{"compound": "tetragonal Cu3AlS4", "space_group": "#121", "method": "hybrid DFT (HSE06)", "average DOS within approximately ±0.2 eV of the Fermi level [states/eV per atom]": 0.589}
{"compound": "MgCN2", "space_group": "R-3m", "system": "-1% biaxial strain in the (0001) plane", "method": "evGW@r2SCAN", "calculated energy band gap [eV]": 7.1}
{"compound": "monoclinic SnSe2O6", "space_group": "#14", "system": "ε_biax = -2.4% in the (100) plane", "method": "DFT (r2SCAN)", "wavenumber of the lowest-lying optical phonon at the Brillouin zone centre (negative if imaginary) [1/cm]": 31.42}
{"compound": "RhGaS", "space_group": "Pmn21", "method": "DD-RSH-CAM", "calculated E_g (direct) [eV]": 0.751}
{"compound": "Cd8S7Se", "space_group": "P3m1", "method": "DFT-PBEsol", "wavenumber of the lowest-lying optical phonon at the Brillouin zone centre (negative if imaginary) [1/cm]": 19.33, "isotropic average of the lattice thermal conductivity tensor at room temperature [W/(m·K)]": 6.886, "phonon thermal conductivity κ_ph in the plane normal to c at room temperature [W/(m·K)]": 7.631, "lattice thermal conductivity in the c direction at room temperature [W/(m·K)]": 5.395, "directionally averaged lattice thermal conductivity at room temperature without isotope scattering [W/(m·K)]": 7.134}
{"compound": "orthorhombic BaCaMo4O8", "space_group": "#38", "system": "uniaxial strain ε = +2.4% along [001]", "method": "MS-B86bl", "average DOS within approximately ±0.4 eV of the Fermi level [states/eV per atom]": 0.306}
{"compound": "rhombohedral MoSiC2", "space_group": "#160", "method": "PET-MAD-S 1.6 (machine-learned potential)", "wavenumber of the lowest-lying optical phonon at the Brillouin zone centre (negative if imaginary) [1/cm]": 175.4}
{"compound": "trigonal Sn3S4Se2", "space_group": "#156", "method": "PBEsol+SOC", "directionally averaged hole effective mass (harmonic mean) [m_e]": 0.495}
{"compound": "orthorhombic Sr2ZnO3", "space_group": "#62", "method": "rigid-ion Morse (force field)", "remark": "without LO-TO splitting", "highest phonon wavenumber at q = 0 (without LO–TO splitting) [1/cm]": 595}
{"compound": "triclinic BaCu2TiS3Se", "space_group": "#1", "method": "DFT (r2SCAN)", "calculated density [g/cm³]": 4.306, "average nearest-neighbor distance ⟨d_NN⟩ [Å]": 2.418, "a [Å]": 6.175, "lattice parameter b [Å]": 6.262, "lattice parameter c [Å]": 6.301, "Ti-site bond length averaged over the 4 nearest neighbours [Å]": 2.314}
{"compound": "triclinic AgZnInSeS2", "space_group": "#1", "method": "DFT-PBEsol", "remark": "doubtful: the gap is so narrow that the bands may be inverted", "electron effective mass m* [m_e]": 0.09}
{"compound": "orthorhombic Ta2O5", "space_group": "#65", "method": "HISS", "calculated energy band gap [eV]": 4.5, "experimental value": "Ta2O5 (phase not stated): band gap = 3.9 eV"}
{"compound": "Ba2CdSe2F2", "space_group": "P-4m2", "method": "DFT (LDA)", "directionally averaged hole effective mass (harmonic mean) [m_e]": 0.765, "G_VRH [GPa]": 27.34, "aggregate Young's modulus Y (VRH) [GPa]": 70.87, "elastic constant C11 [GPa]": 106.7, "elastic constant C12 [GPa]": 32.58}
{"compound": "cubic ordered InAs0.25P0.75", "space_group": "#221", "system": "uniaxial strain ε = +1% along [110]", "method": "hybrid DFT (HSE06)", "wavenumber of the lowest-lying optical phonon at the Brillouin zone centre (negative if imaginary) [1/cm]": 44.23}
{"compound": "tetragonal MoRh", "space_group": "#123", "method": "DFT-PBEsol", "average DOS within approximately ±0.4 eV of the Fermi level [states/eV per atom]": 0.636, "maximum zone-centre phonon frequency ω_max of the modelled cell [1/cm]": 240.9}
{"compound": "tetragonal K2SCl4I2", "space_group": "#87", "method": "DFT-PBEsol", "static relative permittivity": 11}
{"compound": "TiF", "space_group": "R-3m", "system": "at 6 GPa", "method": "rVV10", "V/N [A^3/atom]": 12}
{"compound": "hexagonal LuIr2Al3", "space_group": "#191", "method": "DFT-PBEsol", "remark": "without LO-TO splitting", "highest phonon wavenumber at q = 0 (without LO–TO splitting) [1/cm]": 513}
{"compound": "bridgmanite (MgSiO3)", "method": "hybrid DFT (HSE06)", "E_f [eV/atom]": -2.7, "experimental value": "formation enthalpy = -1445.1 kJ/mol (perovskite (orthorhombic), 298 K)"}
{"compound": "tetragonal YFe2GeSi", "space_group": "#107", "system": "ε_biax = -0.75% in the (001) plane", "method": "hybrid DFT (HSE06)", "remark": "doubtful: the run may have ended in a false, metastable or unconverged electronic or spin state", "V/N [A^3/atom]": 16}
{"compound": "tetragonal Ti2ZnGa", "space_group": "#139", "method": "DFT (r2SCAN)", "E_f [eV/atom]": -0.4}
{"compound": "tetragonal AgCuAl2S4", "space_group": "#121", "method": "DFT-PBEsol", "elastic constant C13 [GPa]": 71.25, "elastic constant C33 [GPa]": 104.5, "elastic constant C44 [GPa]": 34.86, "isotropic Poisson ratio (VRH)": 0.356, "polycrystalline longitudinal sound velocity [km/s]": 5.623, "aggregate shear-wave velocity V_S [km/s]": 2.662}
{"compound": "monoclinic SrCaY2Au4Zn4", "space_group": "#12", "system": "ε_biax = -2.4% in the (001) plane", "method": "vdW-DF-cx", "remark": "doubtful: the average over energy may be far from the value at the Fermi level itself, and can even change the other way", "average DOS within approximately ±0.4 eV of the Fermi level [states/eV per atom]": 0.604}
{"compound": "K2PtAs2", "space_group": "Cmcm", "method": "optPBE-vdW", "E_f [eV/atom]": -0.5}
{"compound": "GaN", "method": "DFT (LDA)", "V/N [A^3/atom]": 11, "experimental value": "volume = 11.52 Å³/atom (diffraction)"}
{"compound": "tetragonal Rb2LiZrOF5", "space_group": "#107", "method": "SevenNet-l3i5 (machine-learned potential)", "G_VRH [GPa]": 15.36, "aggregate Young's modulus Y (VRH) [GPa]": 40.30, "elastic constant C11 [GPa]": 70.43, "elastic constant C12 [GPa]": 17.20, "elastic constant C13 [GPa]": 26.32, "elastic constant C33 [GPa]": 44.75}
{"compound": "tetragonal WAl", "space_group": "#123", "method": "EAM (force field)", "remark": "doubtful: it relaxed to a cell whose proportions differ from the given one's by over 8%; without LO-TO splitting", "highest phonon wavenumber at q = 0 (without LO–TO splitting) [1/cm]": 285}
{"compound": "monoclinic InNbS4", "space_group": "#13", "method": "MACE-MPA-0+D3(BJ) (machine-learned potential)", "V/N [A^3/atom]": 21}
{"compound": "SnCdSeTe", "space_group": "P63mc", "method": "r2SCAN+rVV10", "V/N [A^3/atom]": 33}
{"compound": "TaRu2Sb", "space_group": "P4/mmm", "method": "PET-MAD-S 1.6 (machine-learned potential)", "remark": "without LO-TO splitting", "highest phonon wavenumber at q = 0 (without LO–TO splitting) [1/cm]": 203}
{"compound": "rhombohedral BaRh2In", "space_group": "#166", "method": "DFT-PBEsol", "elastic constant C13 [GPa]": 19.08, "elastic constant C33 [GPa]": 85.95, "elastic constant C44 [GPa]": 11.82, "isotropically averaged Drude plasma energy [eV]": 3.603, "intraband plasma energy for polarisation parallel to the basal plane [eV]": 4.196, "ω_p ∥ c [eV]": 1.928}
{"compound": "hexagonal BaPdO3", "space_group": "#194", "method": "WC", "electron effective mass m* [m_e]": 0.94}